r2SCAN meta-GGA predicts that a neutral nitrogen monovacancy (next to 2 In and 2 Sc) in tetragonal ordered In0.25Sc0.5Al0.25N [P-4m2] (32-atom supercell) has a mean outward shift of the defect site's first shell of neighbours of -0.109 Å and a largest shift of a host atom of 0.162 Å.

When SrTiO3 (cubic perovskite, Pm-3m) is measured, the ionisation energy is 7.5 eV ((001) face, photoelectron spectroscopy). HSE06 hybrid DFT gives the (100) tetragonal SrTiO3 surface [I4/mcm] (t_film = 8.2 Å) an ionization energy of 7.17 eV.

DFT-LDA gives a (111)-cut slab of Pd (~11 Å thick) a density of states within about 0.2 eV of the Fermi level of 2.209 states/eV per atom.

HSE06@PBE predicts that the (010) CdSb-type ZnSb surface (t_film = 11.7 Å) has a calculated smallest direct gap of 1.114 eV.

GGA-PBEsol gives neutral ruthenium on the aluminum site in tetragonal RuAl2 [I4/mmm] (in-plane strain: -0.5% biaxial, plane: (001), cell size: 27 atoms, μ_Ru at the Ru-rich limit) a formation energy of 0.71 eV.

r2SCAN meta-GGA gives neutral niobium on the hafnium site in trigonal HfNb3Al2C2 [P3m1] (pure-element reservoirs, 32-atom supercell) a formation energy of 0.36 eV.

CHGNet 0.3.0 (machine-learned potential) predicts that the (010) monoclinic ZnTiMoO6 surface [Cm] (t_film = 5.5 Å) has a surface energy of 0.38 J/m².

GGA-PBE gives a neutral tantalum monovacancy (site 2 of 2) in hexagonal Ta4MnS8 [P6_3/mmc] (26-atom supercell) a net spin moment of the cell of 7.915 μB and a largest spin moment on one atom of 3.691 μB.

GGA-PBEsol gives rhombohedral ordered Cd0.5Hg0.5Te [R3m] (remark: doubtful: it includes the strain energy of another functional's geometry) a formation energy of -0.23 eV per atom.

PBE+D3(BJ) predicts that a neutral selenium monovacancy (next to 3 Sb) in rhombohedral BiSbSe3 [R3m] (pure-element reservoirs, 35-atom supercell) (remark: doubtful) has a formation energy of 1.65 eV.

r2SCAN+D3(BJ) predicts that germanium replacing arsenic (site 1 of 2) in monoclinic ordered In0.5Al0.5As0.25Sb0.75 [Pm] (substituted fraction x = 1/4) has a calculated widest gap near the Fermi level of 0.754 eV and a calculated gap between filled and empty levels of 0.000 eV.

RPBE gives the (11-20) trigonal InGaNAs surface [P3m1] (t_film = 5.4 Å) an ionization energy of 4.63 eV.